Calculated properties

Q: What does CHGNet 0.3.0+D3(BJ) (machine-learned potential) give for beta-Li3N in P63/mmc?
A: The cell volume per atom is 8.1 Å3/atom.
Experiment gives Li3N (P6/mmm) a volume of 11.36 Å³/atom (diffraction).

Q: What does DSH give for C5H5NO in P41212 (under 6 GPa pressure)?
A: The theoretical Eg^dir is 5.680 eV.

Task: estimate the rVV10 result for C14H10 in P21 (under 6 GPa pressure) (remark: doubtful: the cell isn't fully relaxed).
Answer: lowest zone-center optical phonon frequency (negative if imaginary) 50.98 1/cm

Q: What does BEEF-vdW give for Ti8CoZn3 in P4/mmm (sheared by +1.5% between the [110] and [001] axes)?
A: The D(E) averaged from about 0.4 eV below to about 0.4 eV above EF is 0.900 states/eV per atom, the electron spin polarization in an energy window around EF is -0.19 % and the highest spin magnetic moment among all atomic sites is 0.623 μ_B.